Within GGA-PBE, BN (boron nitride) (Fmm2) (remark: doubtful: it includes the strain energy of another functional's geometry) is found to have a formation energy per atom of -1.27 eV per atom. In the lab, BN (phase not stated) shows a formation enthalpy of -1.31 eV/atom (298 K).
2H-tungsten(IV) selenide (P63/mmc) was studied in PBE+D3(BJ), where its mean atomic volume equals 19.8 Å³ per atom. As measured, WSe2 (P63/mmc) has a volume of 20.26 Å³/atom (diffraction).